Simulation summary

[mBEEF] trigonal Al (P31m), neutral monovacancy (site 1 of 4), 54-site supercell: DOS near E_F (about ±0.4 eV) = 0.431 states/eV per atom
[r2SCAN] monoclinic FeCo₄Ni₂ (Cm): DOS near E_F (about ±0.4 eV) = 0.922 states/eV per atom, spin polarization P close to the Fermi level = -70.71 %, largest local magnetic moment (spin contribution) = 2.761 μB
[HSE06] Cs2ZnSnTe3Se (Cm): Hill shear modulus = 8.50 GPa, Young's modulus E in the Hill approximation = 21.58 GPa, excess enthalpy over a mechanical mixture of I4̄2m Cs₂ZnSnTe₄ and I4̄2m Cs₂ZnSnSe₄ = 6.954 meV atom⁻¹, ν (Hill average) = 0.269, longitudinal sound speed in the polycrystalline material = 2.330 km s⁻¹, v_t (polycrystal) = 1.309 km s⁻¹
[MACE-MPA-0 (machine-learned potential)] tetragonal MgPtIn₄ (I4/mcm), cobalt replacing platinum, 1 out of 4: substitutional energy = 1.63 eV
[CAM-B3LYP] monoclinic MgAgInSe₃ (Cm): calculated bandgap = 3.79 eV
[r2SCAN+rVV10+SOC] monoclinic SnGeTe₂ (Pm), lead replacing germanium (site 2 of 2), 1 out of 8 (remark: doubtful: it includes the strain energy of another functional's geometry): substitutional energy = -0.74 eV
[optB88-vdW] ε-InSe (P6̄m2), two-dimensional structure, 3 monolayers: electron affinity = 4.95 eV; vs expt.: InSe (layered, R3m): electron affinity = 4.45 eV (few layers)
[PBEsol] orthorhombic Ta₃Mo (Immm): volume = 17.0 Å3/atom